compound, space group, system, theory, remark, result, experimental value
Mg4Au3Ga, P4/mmm, "Zn substituting for Ga, 1 in 4", HSE06, doubtful, DOS near EF (about ±0.4 eV) 0.222 states/eV per atom, -
CaLaNiCu, #38, "(110)-oriented surface, film 5.7 angstroms in thickness", LDA, doubtful: it includes the strain energy of another functional's geometry, γ_surf 0.8 J/m2, -
NiBiO4, I41md, "(110) surface, 7.1 Å film", MACE-MPA-0 (machine-learned potential), -, γ_surf 0.5 J/m2, -
RuSi4P4, #1, "Sn atom occupying a P lattice site (site 4 of 4), 1 of 24 replaced", HSE06, -, theoretical largest spacing between adjacent energy levels near the Fermi level 1.545 eV; theoretical occupied-unoccupied gap 0.000 eV, "undoped RuSi4P4 (P1): band gap = 1.9 eV (powder, diffuse reflectance)"
ZrTa5Ru6, #10, -, PET-MAD-S 1.6 (machine-learned potential), -, bulk modulus 197 GPa, -
Y3Ga2SnGe, #8, -, PET-OMat-S (machine-learned potential), -, polycrystalline transverse sound velocity 2.594 km/s; θD^el 298.9 K, -
TaW4Ir5, P4/mmm, "(110) surface, 3.9 Å film", r²SCAN+rVV10, -, DOS near EF (about ±0.2 eV) 0.882 states/eV per atom, -
SrHOI, C2/m, "Rb substituting for Sr, 1 in 8", DD-r²SCANH, -, theoretical occupied-unoccupied gap 0.000 eV, -